{"formula": "CrMnAsP", "sg": "Pm, monoclinic", "case": "superlattice with 1/1 periodicity", "xc": "HSE12", "total magnetic moment per atom [μB/atom]": 1.1}
{"formula": "MoWCoNi", "sg": "P4/nmm, tetragonal", "case": "superlattice with 1/1 periodicity", "xc": "DFT-HSE06", "total magnetic moment per atom [μB/atom]": 0.2}
{"formula": "MnCo₂Sn", "sg": "Fm-3m, cubic", "xc": "DFT-r2SCAN", "total magnetic moment per atom [μB/atom]": 1.3, "expt.": "saturation moment per atom 1.258 μB (5 K, SQUID magnetometry)"}
{"formula": "Cu₂AlFeS₄", "sg": "I-4, tetragonal", "xc": "DFT-HSE06", "total magnetic moment per atom [μB/atom]": 0.6}